Within r2SCAN, a (0 0 1) slab of CdAs2 (P2_1/c) (12.3 Å film) is found to have a valence band maximum below the vacuum level of 5.11 eV.
V5S8 (C2/m) was studied in r2SCAN, where its lattice parameter a equals 11.36 Å, its lattice parameter b equals 6.683 Å and its unit-cell edge length c equals 8.004 Å. In experiments on V5S8 (C2/m), b = 6.65 Å (powder X-ray diffraction, on the paper's own axes).
Within r²SCAN+D4, RbK2Br3 (P1) is found to have a calculated bandgap energy of 4.87 eV.
Within HSE06, boron incorporated on the gallium sublattice (B_Ga) in In3GaN4 (P-4m2) (1 in 8) is found to have a calculated largest spacing between adjacent energy levels near the Fermi level of 0.879 eV and a calculated energy gap between occupied and unoccupied states of 0.879 eV.
Within r2SCAN, Ru substituting for Si in FeSi2 (P4/mmm) (1 in 16) is found to have a density of states within about 0.4 eV of the Fermi energy of 0.365 states/eV per atom.
Within BLYP, IrPd2Zn5 (I4/mmm) is found to have a calculated bandgap energy of 0.00 eV.
A (10-10) slab of RhAl2 (P-62m) (6.1 Å film) was studied in optB88-vdW, where its density of states within about 0.2 eV of the Fermi energy equals 0.476 states/eV per atom.
Within TM, La2PdRh (Pm) is found to have an atomic volume of 24.0 Å^3/atom.
A neutral Si vacancy (site 7 of 8) in TiPt4Pd3Si8 (Pm) (32-atom cell) was studied in optPBE-vdW, where its density of states within about 0.4 eV of the Fermi energy equals 0.404 states/eV per atom.
Within HSE06, Pd2Zn5 (P4/mbm) is found to have a calculated bandgap energy of 0.00 eV.
Within r2SCAN, LaSc3Al8 (P3m1) is found to have a density of states within about 0.4 eV of the Fermi energy of 0.538 states/eV per atom.
A neutral zinc-on-cadmium antisite defect (Zn_Cd) (site 2 of 3) in Cd3Hg2ZnTe6 (P1) (36-atom cell, from the pure elements) was studied in SevenNet-l3i5+D3(BJ) (machine-learned potential), where its formation energy E_f equals -0.05 eV.